Calculated properties

Crystal & Space group & System & Theory & Remark & Result & observed \\
\hline
rhombohedral Ge$_4$SSe$_2$Te & R3m, No. 160 & - & r²SCAN-L & - & effective mass of electrons 0.25 m_0 & - \\
tetragonal TiMnCo$_6$ & P4/mmm, No. 123 & +0.5% isotropic strain within the (001) plane & DFT-LDA & - & average DOS within approximately ±0.2 eV of the Fermi level 1.170 states/eV per atom; degree of spin polarisation around E$_F$ 21.73 %; max. atomic spin moment m$_s$ 1.233 Bohr magnetons & - \\
rhombohedral Hg$_2$Zn$_3$SSe$_4$ & R3m, No. 160 & - & r2SCAN meta-GGA & - & effective mass of electrons 0.06 m_0 & - \\
orthorhombic Ga$_5$N$_3$PAs & Imm2, No. 44 & - & GGA-PBEsol & - & average DOS within approximately ±0.2 eV of the Fermi level 0.075 states/eV per atom & - \\
monoclinic Mg$_2$Sc$_2$MnS$_6$ & C2/m, No. 12 & - & rSCAN & doubtful: it includes the strain energy of another functional's geometry & E$_f$ -1.8 eV/atom & - \\
tetragonal P$_3$Cl$_{14}$Br & I4/m, No. 87 & [110] axis strained uniaxially by -2% & HSE06 hybrid DFT & - & lattice constant c 12.71 Å; D$_{calc}$ 2.171 g cm⁻³; mean NN distance 2.108 Å; shortest bond length from P to its first coordination sphere 1.943 Å; largest P–ligand distance in the first coordination shell 2.143 Å & - \\
tetragonal Ba$_3$In$_2$O$_6$ & I4/mmm, No. 139 & [100] axis strained uniaxially by +1.5% & PBE0 & - & calculated bandgap 2.9 eV & unstrained Ba3In2O6 (tetragonal, I4/mmm): band gap = 2.8 eV (powder) \\
tetragonal In$_4$P$_3$Bi & I$\bar{4}$2m, No. 121 & - & r2SCAN meta-GGA & - & mean atomic volume 28 Å³ per atom & - \\